Calculated properties

Crystal	Space group	System	Functional	Remark	Result	experiment
HfPtSe₂Te₂	-	V_Te× defect (next to 1 Hf and 2 Pt) in a sheet, 36-atom cell, from the pure elements	r2SCAN+D3(BJ)-ATM	doubtful: it includes the strain energy of another functional's geometry	defect formation energy 1.19 eV	-
AuNiSn	-	(001) film, about 12 Å thick, with In for the outermost Sn	PBEsol	doubtful	D(E) averaged from about 0.2 eV below to about 0.2 eV above E_F 0.679 states/eV per atom	-
rhombohedral PbScAlSnO₆	#146	-	SevenNet-0 (machine-learned potential)	-	bulk modulus B_0 134 GPa	-
monoclinic MgZnSi₂N₄	#7	-	r²SCAN	doubtful: it includes the strain energy of another functional's geometry	formation energy referenced to the Pna21 phases of MgSiN₂ and ZnSiN₂ -2.711 meV atom⁻¹	-
trigonal indium gallium aluminum nitride In₂GaAlN₄(112̄0)	#156	5.1 Å film	HSE06@PBE	-	calculated lowest direct band-gap energy E_dir 1.570 eV	-
monoclinic W₂MoGe₂Si₄	#8	Ga_Ge defect (next to 1 Mo, 5 Si and 4 W), 1 in 6	PET-OMat-S (machine-learned potential)	-	substitution energy E_sub -0.11 eV	-
Bi2Sb4Te6Se3	-	sheet	PBE	-	E_vac − E_CBM 4.58 eV	-
titanium monosilicide (TiSi)	-	(001)-cut slab, about 10 Å thick, with C for the outermost Si	LDA	-	D(E) averaged from about 0.2 eV below to about 0.2 eV above E_F 0.735 states/eV per atom	-
tetragonal AuTl₂ intermetallic	#140	-	PBEsol	doubtful: it includes the strain energy of another functional's geometry	enthalpy of formation 0.01 eV/atom	-
cubic cesium hexafluoroaluminate (Cs₃AlF₆)	#225	H_F defect, 1 in 24	PBE	-	substitution energy E_sub 4.91 eV	-
CaCdF4	R-3m	(11-20) surface, 7.6 Å film	PBE	-	IP 6.96 eV	-
orthorhombic La₂Ni₂Ga₃Al intermetallic	#65	-	PBE	-	volume 20.1 Å³ per atom	-
alpha-GeSe	Pnma	sheet, 4 layers	LDA	-	E_vac − E_CBM 4.00 eV	GeSe (Pnma): electron affinity 4.27 eV (ionisation energy less the band gap)
ilmenite lithium niobate	-	Nb_Li× defect, 40-atom cell	PBE	-	M_tot per cell 2 μB	-
yttrium scandium indium nitride Y₃Sc₂InN₆	-	(010)-cut slab, about 7 Å thick ({110} on the underlying tetragonal axes)	HSE06	-	E_vac − E_CBM 2.08 eV	-
Ba3CdO4	Pm-3m	-	MACE-MPA-0 (machine-learned potential)	-	enthalpy of formation -2.14 eV/atom	-
trigonal TaSi₃C₄	#156	-	GFN1-xTB (tight binding)	-	D(E) averaged from about 0.4 eV below to about 0.4 eV above E_F 0.346 states/eV per atom	-
hexagonal bismuth telluroiodide (BiTeI)	#186	two-dimensional (2D) nanosheet, 2 layers	PBE0@PBE	-	calculated lowest direct band-gap energy E_dir 2.497 eV	bulk BiTeI (P-3m1): band gap 0.38 eV
monoclinic SnGe₂N₄	#11	-	PBE+D3	doubtful: it includes the strain energy of another functional's geometry	enthalpy of formation 0.13 eV/atom	-
B11SiAs2	C2/m	close pair	RPBE	doubtful: it includes the strain energy of another functional's geometry	pair association energy (negative favors association) 0.651 eV	-
nevskite (bismuth monoselenide)	#164	N_Se defect (site 1 of 3), 1 in 18	PBE+D3(BJ)	-	substitution energy E_sub 2.37 eV	-
trigonal gallium aluminum nitride GaAl₃N₄(112̄0)	#156	6.3 Å film	HSE06@PBE	-	calculated E_g 3.78 eV	Al0.75Ga0.25N (alloy, wurtzite, P63mc): band gap 5.25 eV (film, 300 K, deep-UV photoluminescence)
Sc4AlGaN6	C2/m	(010) surface, 9.2 Å film	vdW-DF-cx	doubtful: it includes the strain energy of another functional's geometry	surface energy σ 2.99 J m⁻²	-
orthorhombic PbSnSTe(100)	#59	4.4 Å film	PBE	-	E_vac − E_CBM 3.45 eV	-
monoclinic hafnium tantalum selenide HfTaSe₄	#10	two-dimensional (2D) nanosheet, 2 layers	PBE+D3(BJ)	-	cleavage energy 0.56 J m⁻²	-
monoclinic hafnium zirconium selenide HfZrSe₄	#12	two-dimensional (2D) nanosheet, 1 layer	rev-vdW-DF2	-	calculated lowest direct band-gap energy E_dir 0.433 eV	-
triclinic HfGeSi₄N₈	#1	-	LAK	doubtful: it includes the strain energy of another functional's geometry	formation energy referenced to the Cc phases of GeSi₂N₄ and HfSi₂N₄ 60.52 meV atom⁻¹	-
monoclinic Co₂GeSi	#4	-	PBE	-	volume 11.7 Å³ per atom	-
monoclinic magnesium metavanadate (MgV₂O₆)	#12	(010)-oriented surface, 5.2 Å film	r²SCAN	-	E_vac − E_CBM 5.09 eV	-
orthorhombic zirconium titanate (ZrTiO₄)	#18	(001)-oriented surface, 11.4 Å film	optB88-vdW	-	IP 4.82 eV	-
orthorhombic indium gallium phosphide InGaP₂(110)	#31	10.7 Å film	PBE	-	calculated E_g 1.22 eV	bulk Ga0.5In0.5P (alloy, F-43m): band gap 1.9 eV (298 K, direct, random alloy (disordered Ga/In))
rhombohedral Si₃Ge₃N₈	#146	V_N× defect (next to 3 Ge), 28-atom cell, from the pure elements	PBE+D3	doubtful: it includes the strain energy of another functional's geometry	defect formation energy 2.13 eV	-